{"formula": "CrNiP", "sg": "P-62m, No. 189", "case": "neutral missing phosphorus atom (9-fold site), 27-atom simulation cell, with respect to the elemental phases", "xc": "DFT-r2SCAN", "remark": "doubtful", "formation energy [eV]": 3.1}
{"formula": "Nb4AlSiC2", "sg": "P-6m2", "case": "In substituting for Si, 1 in 4", "xc": "DFT-HSE06", "density of states within about 0.4 eV of the Fermi level [states/eV per atom]": 0.313}
{"formula": "GaIn3N5Sc", "sg": "R3m, No. 160", "case": "tin atom occupying an indium lattice site (site 1 of 3), 1 out of 9", "xc": "r²SCAN+rVV10", "remark": "doubtful: it includes the strain energy of another functional's geometry", "substitution energy [eV]": 0.6}
{"formula": "Pd5SbSc", "sg": "P4/mmm, No. 123", "case": "neutral missing palladium atom (12-fold site), 28-atom host supercell", "xc": "AM05", "density of states within about 0.4 eV of the Fermi level [states/eV per atom]": 0.279}
{"formula": "ordered CdS0.2Se0.8", "sg": "I-4m2, No. 119", "xc": "r²SCAN+rVV10", "computed widest gap near the Fermi level [eV]": 1.085, "computed gap between filled and empty levels [eV]": 1.085}
{"formula": "HgO2Rb2", "sg": "I4/mmm, No. 139", "case": "fluorine atom occupying an oxygen lattice site, 1 out of 18", "xc": "DFT-HSE06", "computed widest gap near the Fermi level [eV]": 2.398, "computed gap between filled and empty levels [eV]": 2.398, "net spin moment of the cell [μB]": 1, "largest spin moment on one atom [μB]": 0.545}
{"formula": "AsNb7P7Ta", "sg": "P2, No. 3", "case": "neutral antisite tantalum on the niobium sublattice (site 1 of 5), 32-atom simulation cell, with respect to the elemental phases", "xc": "DFT-r2SCAN", "formation energy [eV]": 0.2}
{"formula": "ClInO4Sb2", "sg": "P4/mmm, No. 123", "xc": "optB88-vdW", "volume [Å³ per atom]": 16}
{"formula": "Hf3P", "sg": "Cmcm", "case": "(010) surface, 10.2 Å film", "xc": "DFT-HSE06", "computed band gap [eV]": 0.0}
{"formula": "zircon dysprosium vanadate", "xc": "DFT-PBEsol", "volume [Å³ per atom]": 13, "experimental value": "volume = 13.34 Å³/atom (diffraction)"}
{"formula": "BaGaSnH", "sg": "P3m1", "case": "(11-20) surface, 9.0 Å film", "xc": "DFT-PBEsol", "ionization energy [eV]": 3.8}
{"formula": "Ba3Cs2Cu2S10Sb2", "sg": "P-1, No. 2", "case": "tin atom occupying an antimony lattice site, 1 out of 4", "xc": "DFT-PBEsol", "substitution energy [eV]": 0.2}
{"formula": "Ge2La3Ni2", "sg": "Immm, No. 71", "xc": "DFT-PBEsol", "lowest optical phonon at the zone centre (negative if imaginary) [cm⁻¹]": 36.74}
{"formula": "Bi6Ca8Sr", "sg": "R-3, No. 148", "xc": "PET-OMAD-S (machine-learned potential)", "lowest optical phonon at the zone centre (negative if imaginary) [cm⁻¹]": 39.74}
{"formula": "BaLaO6Ti2", "sg": "P4/mmm, No. 123", "case": "hafnium atom occupying a barium lattice site, 1 out of 4", "xc": "r²SCAN+SOC", "density of states within about 0.4 eV of the Fermi level [states/eV per atom]": 0.384}
{"formula": "Ta3VW4(110) surface", "sg": "P4/mmm, No. 123", "case": "thickness t = 11.2 Å", "xc": "DFT (LDA)", "work function [eV]": 4.6}